Within MACE-MPA-0 (machine-learned potential), PbSnPt3TeS in R3m (superlattice, 2/2 stacking) (remark: doubtful: it relaxed to a cell whose proportions differ from the given one's by over 8%) is found to have an average volume per atom of 22.4 Å3/atom.
Within DFT-PBEsol, AlAg2Sc in Fm-3m is found to have an average volume per atom of 17.2 Å3/atom. Experimentally, it has a volume of 17.68 Å³/atom (diffraction).
ordered KCl0.5I0.5 in R-3m was studied in DFT-PBE (remark: doubtful), where its m_h* (harmonic average over directions) equals 1.332 m₀.
Within DFT-r2SCAN, SnZrHf2H8 in R-3m (superlattice, 2/2 stacking) is found to have an E_f of -0.26 eV atom⁻¹.
Within DFT-PBEsol, FeCrTe2 in Pmmn (superlattice, 2/2 stacking) is found to have a magnetic moment of 1.26 μB/atom.
A 2D form of BSb was studied in LDA+SOC, where its calculated direct gap E_g,dir equals 0.291 eV.
Within DFT-HSE06, a 2D form of ZrSSe (2L, θ = 180°, Se atop S) (remark: doubtful) is found to have an electron affinity of 4.98 eV.
Al2GaInO6 in Cm (superlattice, 1/1 stacking) was studied in DFT-r2SCAN (remark: doubtful: it includes the strain energy of another functional's geometry), where its E_f equals -2.61 eV atom⁻¹.
Within DFT-PBEsol, Co2PdPtNi2 in P3m1 (1 + 1 superlattice) is found to have a ρ_calc of 12.20 g/cm³, an average nearest-neighbour interatomic distance of 2.479 Å, a unit-cell parameter a of 2.610 Å, a c of 12.39 Å, a Pd–neighbour distance averaged over the 12 closest atoms of 2.616 Å and a Pt–neighbour distance averaged over the 12 closest atoms of 2.624 Å.
PbBrCl in Cmmm (superlattice, 1/1 stacking) was studied in LDA (VWN), where its conduction-band effective mass equals 0.32 m₀.
PbSnTa2S4 in P-6m2 (superlattice, 2/2 stacking) was studied in RPBE (remark: doubtful), where its DOS within ~0.4 eV of E_F equals 0.313 states/eV per atom.
Within LDA (VWN), a 2D form of HfSTe (bilayer, 0° twist, Te atop Hf) is found to have a DOS within ~0.2 eV of E_F of 0.235 states/eV per atom.